rhombohedral HoCo₃Si₇ in R3̄c, no. 167 was studied in GGA-PBE, where its lattice constant a equals 7.331 Å and its lattice constant c equals 19.07 Å.
monoclinic SnWO₅ in Pm, no. 6 ((001) plane strained biaxially by +1%) was studied in GGA-PBEsol, where its lattice constant a equals 3.834 Å, its lattice constant b equals 3.815 Å, its lattice constant c equals 6.752 Å, its density equals 6.529 g/cm³, its mean distance to the nearest neighbour equals 1.899 Å and its shortest distance from O to its first shell of neighbours equals 1.798 Å.
Within PBE+U, tetragonal LiYMn₂F₈ in I422, no. 97 is found to have a lattice constant a of 5.281 Å and a lattice constant c of 10.59 Å.
zircon-type GdVO₄ ((001) plane strained biaxially by +1%) was studied in GGA-PBE, where its lattice constant a equals 7.353 Å, its lattice constant c equals 6.344 Å, its density equals 5.271 g/cm³, its mean distance to the nearest neighbour equals 1.838 Å, its shortest distance from O to its first shell of neighbours equals 1.726 Å and its longest distance from O to its first shell of neighbours equals 1.726 Å. As measured, unstrained GdVO4 (I41/amd) has a = 7.19, c = 6.33 Å (X-ray diffraction). As measured, unstrained GdVO4 (zircon, I41/amd) has a density of 5.48 g/cm³ (single crystal).
Within GGA-PBEsol, trigonal GaIn₅N₆ in P3m1, no. 156 (under uniaxial strain of +1.2% in the [0001] direction) is found to have a lattice constant a of 3.468 Å, a lattice constant c of 17.16 Å, a density of 6.762 g/cm³, a mean distance to the nearest neighbour of 2.103 Å, a shortest distance from N to its first shell of neighbours of 1.938 Å and a longest distance from N to its first shell of neighbours of 2.190 Å.
Within GGA-PBEsol, LiZnPO4 in I-4 (+2% uniaxial strain along [001]) is found to have a lattice constant a of 4.684 Å, a lattice constant c of 7.569 Å, a density of 3.346 g/cm³, a mean distance to the nearest neighbour of 1.673 Å, a shortest distance from Li to its first shell of neighbours of 1.988 Å and a longest distance from Li to its first shell of neighbours of 1.988 Å.
K3NaS2O8 in P-3m1 (at 2.5 GPa) was studied in GGA-PBEsol, where its lattice constant a equals 5.555 Å, its lattice constant c equals 7.150 Å, its density equals 2.889 g/cm³, its mean distance to the nearest neighbour equals 1.785 Å, its shortest distance from K to its first shell of neighbours equals 2.531 Å and its longest distance from K to its first shell of neighbours equals 2.812 Å. Experimentally, K3NaS2O8 (aphthitalite, P-3m1) at ambient pressure has a = 5.68, c = 7.33 Å. Experimentally, K3NaS2O8 (glaserite (aphthitalite), P-3m1) at ambient pressure has a density of 2.7 g/cm³.
Within GGA-PBE, GaAlAsSb in Pmm2 (+2% uniaxial strain along [100]) is found to have a lattice constant a of 4.316 Å, a lattice constant b of 4.240 Å, a lattice constant c of 5.918 Å, a density of 4.499 g/cm³, a mean distance to the nearest neighbour of 2.571 Å and a shortest distance from Al to its first shell of neighbours of 2.541 Å.
Within GGA-PBEsol, a 2D sheet of SbVSe₄ (uniaxial strain of +1.6% in the sheet plane, transverse to the shortest primitive vector) is found to have a lattice constant a of 3.488 Å, a lattice constant b of 6.733 Å, a mean distance to the nearest neighbour of 2.519 Å, a height between the outermost atoms of 3.079 Å, a shortest distance from Sb to its first shell of neighbours of 2.741 Å and a longest distance from Sb to its first shell of neighbours of 2.745 Å.
monoclinic Ta₃Ti₂C₅ in C2/m, no. 12 was studied in r²SCAN, where its lattice constant a equals 9.870 Å, its lattice constant b equals 4.423 Å, its lattice constant c equals 6.979 Å, its density equals 10.76 g/cm³, its mean distance to the nearest neighbour equals 2.186 Å and its β of the conventional cell equals 135.0 °.
Within GGA-PBEsol, monoclinic GaAl₂B₃N₆ in Cm, no. 8 (under uniaxial strain of -3% in the [100] direction) is found to have a lattice constant a of 10.26 Å, a lattice constant b of 2.842 Å, a lattice constant c of 6.878 Å, a density of 4.114 g/cm³, a mean distance to the nearest neighbour of 1.654 Å and a shortest distance from Ga to its first shell of neighbours of 1.832 Å.
Fe2Ni in P-3m1 (-3.6% biaxial strain in the (0001) plane) was studied in GGA-PBE, where its lattice constant a equals 3.883 Å, its lattice constant c equals 2.511 Å, its density equals 8.628 g/cm³, its mean distance to the nearest neighbour equals 2.381 Å, its shortest distance from Ni to its first shell of neighbours equals 2.407 Å and its longest distance from Ni to its first shell of neighbours equals 2.511 Å.
Within GGA-PBE, inverse spinel Mg₂SnO₄ in Imma, no. 74 is found to have a lattice constant a of 6.115 Å, a lattice constant b of 6.290 Å, a lattice constant c of 8.689 Å, a density of 4.598 g/cm³, a mean distance to the nearest neighbour of 2.039 Å and a shortest distance from O to its first shell of neighbours of 2.012 Å. Measurements on Mg2SnO4 (Fd-3m) find a density of 4.74 g/cm³.
TaNb3TiN5 in R3m (at 4 GPa) was studied in GGA-PBEsol, where its lattice constant a equals 3.053 Å, its lattice constant c equals 37.69 Å, its density equals 9.459 g/cm³, its mean distance to the nearest neighbour equals 2.149 Å and its mean distance from the Ti site to its 6 nearest neighbours equals 2.112 Å.
tetragonal Cs₃BrI₂ in I4/mmm, no. 139 was studied in GGA-PBEsol, where its lattice constant a equals 5.319 Å, its lattice constant c equals 22.46 Å, its density equals 3.828 g/cm³, its mean distance to the nearest neighbour equals 3.694 Å, its shortest distance from Br to its first shell of neighbours equals 3.624 Å and its longest distance from Br to its first shell of neighbours equals 3.761 Å.
1T-HfSe₂ in P3̄m1, no. 164 was studied in r²SCAN+D3(BJ), where its lattice constant a equals 3.752 Å, its lattice constant c equals 6.209 Å, its density equals 7.383 g/cm³, its mean distance to the nearest neighbour equals 2.667 Å, its shortest distance from Se to its first shell of neighbours equals 2.667 Å and its longest distance from Se to its first shell of neighbours equals 2.667 Å. Experimentally, it has a = 3.748, c = 6.159 Å (octahedral coordination) and a density of 7.46 g/cm³.